K2AuGaCl6 (space group Fm-3m) by PET-MAD-S 1.6 (machine-learned potential) -> volume 25.8 Å^3/atom
ordered HfSe1.25Te0.75 (space group Cm), Cm order with 50% unlike pairs by r2SCAN (remark: doubtful: it includes the strain energy of another functional's geometry) -> configurational energy relative to the ordered Cm structure containing 33% unlike pairs -2.067 meV per atom
Sc5CoSb3 (space group P6_3/mcm) by PBE -> crystal density 5.656 g/cm3, mean distance to the closest neighbouring atom 2.787 Å, cell parameter a 8.599 Å, lattice parameter c 5.951 Å, average Co-site bond length (6 nearest neighbors) 2.558 Å
Rb2TaNbO6 (space group P4/mmm) by PBEsol -> crystal density 6.876 g/cm3, mean distance to the closest neighbouring atom 2.179 Å, cell parameter a 4.027 Å, lattice parameter c 8.054 Å, average Rb-site bond length (12 nearest neighbors) 2.847 Å
ThCr2Si2-type BaRh2As2, +2% uniaxial strain along [100] by PBEsol -> N(E) within ~0.2 eV of E_F 0.697 states/eV per atom, strain energy E_s 2.949 meV per atom, uniaxial stress (+ tensile, − compressive) 2.226 GPa
Mo4SSe7 (space group Pm) by r2SCAN+D3(BJ) -> cell parameter a 5.687 Å, b-axis lattice constant 3.284 Å, lattice parameter c 12.95 Å, crystal density 6.651 g/cm3, mean distance to the closest neighbouring atom 2.493 Å, cell angle beta (conventional cell) 90.02 deg
Na2HCl (space group R-3m), -0.5% biaxial strain in the (10-10) plane by PBEsol+D3(BJ) (remark: without LO-TO splitting) -> top zone-centre optical mode 710 cm⁻¹
In6Al2N7As (space group Cm) by PET-OMAD-S (machine-learned potential) -> G_H 44.31 GPa, Hill-averaged Young's modulus 118.6 GPa
MgCu2O3 (space group Cmc2_1) by MACE-MPA-0 (machine-learned potential) -> volume 11.9 Å^3/atom [measured: MgCu2O3 (Pmmn): volume = 9.94 Å³/atom (diffraction)]
Fe5Ni (space group P-6m2) by PBEsol -> volume 10.0 Å^3/atom
TiWN2 (space group P4/mmm) by LDA -> N(E) within ~0.2 eV of E_F 0.558 states/eV per atom, mean Fermi speed 6.329 10⁵ m/s
CaZnCl4, two-dimensional crystal by PBEsol -> ionization energy 7.91 eV
Mg3Cd3Zn2S8 (space group C2/m) by GLLB-SC -> hole conductivity effective mass (directional harmonic mean) 0.592 mₑ
ordered Al0.75In0.25P (space group P-43m), +0.5% uniaxial strain along [001] by PBEsol -> lowest optical phonon frequency at Γ (imaginary shown as negative) 91.44 cm⁻¹
K3RbSeTe4 (space group R3m) by MACE-MPA-0 (machine-learned potential) -> volume 45.4 Å^3/atom
VAl3O6 (space group R3) by rSCAN -> net magnetization 0.20 μB/atom
chromium gallium carbide MAX phase (space group P6_3/mmc), -1.5% uniaxial strain along [1-100] by PBEsol -> calculated band gap 0.00 eV [measured: unstrained Cr2GaC (Cr2AlC type, P63/mmc): band gap = 0 eV (a metal, no gap)]
Mg2Zn3S4Se (space group R3m) by PBEsol -> bulk modulus K 66 GPa
Fe3GeS4O (space group P-6m2), +2.4% biaxial strain in the (0001) plane by PBEsol -> net magnetization 1.27 μB/atom
Y2ScInN4 (space group P2/m), -2.4% biaxial strain in the (001) plane by PBEsol -> cell parameter a 5.606 Å, b-axis lattice constant 3.264 Å, lattice parameter c 5.868 Å, crystal density 6.468 g/cm3, mean distance to the closest neighbouring atom 2.301 Å, shortest center-to-vertex distance in the N coordination polyhedron 2.273 Å
PbGeSi14 (space group P-42m), +0.8% uniaxial strain along [001] by PBE -> cell parameter a 5.566 Å, lattice parameter c 11.24 Å, crystal density 3.208 g/cm3, mean distance to the closest neighbouring atom 2.403 Å, shortest center-to-vertex distance in the Si coordination polyhedron 2.380 Å, longest Si bond length in the first coordination shell 2.600 Å
Pb2AlTaO6 (space group P4/mmm), +1% biaxial strain in the (001) plane by HSE06@PBE -> calculated band gap 2.93 eV
Ni2AsBr (space group P-4m2), +2.4% uniaxial strain along [100] by WC -> strain energy E_s 2.216 meV per atom, uniaxial stress (+ tensile, − compressive) 1.721 GPa
TiMo3N4 (space group P2/m) by RPBE -> N(E) within ~0.2 eV of E_F 0.452 states/eV per atom